DFT results

NiPdCoSi$_6$ (No. 44) by WC => average DOS within approximately ±0.2 eV of the Fermi level 0.172 states/eV per atom
tetragonal AuCsCl$_3$ perovskite (No. 139), uniaxially strained by +1.6% along [001] by PBEsol => E$_{strain}$ 0.572 meV per atom, uniaxial stress (+ tensile, − compressive) 0.482 GPa
Cu$_3$S$_2$Se (No. 187) by SevenNet-l3i5 (machine-learned potential) => E$_{form}$ -0.17 eV per atom
ZnMg$_6$O$_7$ (No. 12), (100) in-plane biaxial strain of -0.5% by rigid-ion Morse (force field) => E$_{strain}$ 0.510 meV per atom, average in-plane normal stress (+ tensile, − compressive) -1.759 GPa
InTiScC (No. 187) by LAK => average DOS within approximately ±0.2 eV of the Fermi level 0.517 states/eV per atom
Y2Ni3PCl (R3m) by LDA => average DOS within approximately ±0.2 eV of the Fermi level 0.513 states/eV per atom
ZrHf$_3$N$_4$ (No. 139) by PBEsol => average DOS within approximately ±0.2 eV of the Fermi level 0.308 states/eV per atom
Ge2HfSnO6 (P4/mmm) by MACE-MPA-0 (machine-learned potential) (remark: without LO-TO splitting) => highest Γ-point phonon frequency 805 1/cm
V$_5$B$_2$Si (No. 140), (001) in-plane biaxial strain of +2% by PET-OMat-S (machine-learned potential) => cell volume per atom 11.6 Å³ per atom; vs expt.: unstrained V5B2Si (I4/mcm): volume 11.38 Å³/atom (diffraction)
WSTe (Cm), -1.6% uniaxial strain along [100] by PBE+D3(BJ) => cell volume per atom 21.2 Å³ per atom
InVP2Cl2 (Pm, no. 6), +1% biaxial strain in the (100) plane, other dimensions held by rev-vdW-DF2 => mean nearest-neighbour distance 2.448 Å, smallest first-neighbour distance of chlorine 2.349 Å, distance from Cl to its farthest first-shell neighbor 2.528 Å
W$_2$Se$_3$Te (No. 156), P3m1 atomic arrangement with 20% mixed pairs by PBE+D3(BJ) => cell volume per atom 20.9 Å³ per atom
TaMoC2 (P4/mmm) by PET-MAD-S 1.6 (machine-learned potential) => cell volume per atom 10.7 Å³ per atom
L12 Rh$_3$Ta (No. 221) by PBE => mean Fermi velocity ⟨v$_F$⟩ 5.085 10⁵ m/s, direction-averaged ω$_p$ 5.436 eV, mean ρ$_0$ × λ over crystal directions 9.941 10⁻¹⁶ Ω m²
rhombohedral indium gallium aluminum oxide (In$_2$GaAlO$_6$) (R3), +1.6% isotropic strain within the (0001) plane by PBE => a 5.343 Å, lattice constant c 13.62 Å, ρ 6.246 g/cc, mean nearest-neighbour distance 1.991 Å, smallest first-neighbour distance of gallium 1.981 Å, distance from Ga to its farthest first-shell neighbor 2.156 Å
BiMg$_3$PAs$_2$ (No. 187) by MACE-MPA-0 (machine-learned potential) => E$_{form}$ -0.20 eV per atom